DFT results

According to DFT-r2SCAN, Y6AuC3 (P21/m) has a V/N of 21.4 Å^3/atom. At the DFT-r2SCAN level, CaSc2Zn3 (P4/mmm) shows a V/N of 20.1 Å^3/atom. At the DFT-r2SCAN level, Li2SiAs2 (Ibam) shows a V/N of 20.0 Å^3/atom. At the r2SCAN+U level, Cs2UI4Cl2 (C2/m) shows a V/N of 43.8 Å^3/atom. At the DFT-r2SCAN level, TlAtO3 (R3m) shows a V/N of 17.5 Å^3/atom. According to DFT-r2SCAN, YZr3 (P63/mmc) has a V/N of 25.3 Å^3/atom. According to DFT-r2SCAN, Sr8Al (I4/mmm) has a V/N of 48.0 Å^3/atom. According to r2SCAN+U, AgCu(SeO4)2 (P-1) has a V/N of 13.3 Å^3/atom. According to DFT-r2SCAN, Ni8Zn2As (Immm) has a V/N of 11.6 Å^3/atom. According to DFT-r2SCAN, Ta2CrCo3 (R-3m) has a V/N of 13.1 Å^3/atom. At the DFT-r2SCAN level, Zr2Sb (P-62m) shows a V/N of 22.8 Å^3/atom. At the DFT-r2SCAN level, Ra3Cr2H12 (P-3m1) shows a V/N of 15.0 Å^3/atom. According to r2SCAN+rVV10, BaZrSb2 (R-3m) has a V/N of 32.2 Å^3/atom. According to DFT-r2SCAN, MgSn(PO4)2 (C2/m) has a V/N of 11.4 Å^3/atom. At the DFT-r2SCAN level, Zr2TaAu (Pmmm) shows a V/N of 20.1 Å^3/atom. At the DFT-r2SCAN level, CoIr6Pt (C2/m) shows a V/N of 14.0 Å^3/atom. At the DFT-r2SCAN level, Ti4CBi2N (P-3m1) shows a V/N of 15.7 Å^3/atom. According to r2SCAN+rVV10, SrLa5Bi6 (C2/m) has a V/N of 36.8 Å^3/atom. According to DFT-r2SCAN, La2Zn5In3 (Ibam) has a V/N of 22.0 Å^3/atom. At the r2SCAN+rVV10 level, Cu2MgAlTe4 (I-42m) shows a V/N of 28.0 Å^3/atom. At the DFT-r2SCAN level, ScCu4ZnAl2 (R-3m) shows a V/N of 14.0 Å^3/atom. At the DFT-r2SCAN level, AgNpO4 (P21/c) shows a V/N of 14.9 Å^3/atom. According to r2SCAN+U, Rb2CrPu3O12 (C2/m) has a V/N of 16.9 Å^3/atom. Measurements on Mn3P (I-4) find a volume of 12.13 Å³/atom (diffraction). At the DFT-r2SCAN level, Mn3P (Cmcm) shows a V/N of 12.9 Å^3/atom. According to DFT-r2SCAN, CePdGa3 (Cmcm) has a V/N of 19.3 Å^3/atom. According to DFT-r2SCAN, Ag3Au4In (I4/mmm) has a V/N of 17.9 Å^3/atom. At the DFT-r2SCAN level, CeSn2S4 (Cmcm) shows a V/N of 24.4 Å^3/atom. In experiments on CaNiIn4 (Cmcm), the volume is 22.13 Å³/atom (diffraction). At the DFT-r2SCAN level, CaNiIn4 (Cmcm) shows a V/N of 22.4 Å^3/atom. According to DFT-r2SCAN, Ni3RhAs8 (P2/m) has a V/N of 16.6 Å^3/atom. At the DFT-r2SCAN level, MoCr2Rh5 (I4/mmm) shows a V/N of 13.8 Å^3/atom. In the lab, C5H8N4O2 (Pca21) shows a volume of 9.38 Å³/atom (100 K, diffraction). According to r2SCAN+rVV10, C5H8N4O2 (Pca21) has a V/N of 8.9 Å^3/atom. At the DFT-r2SCAN level, V12RuGe3 (Pmmm) shows a V/N of 13.3 Å^3/atom.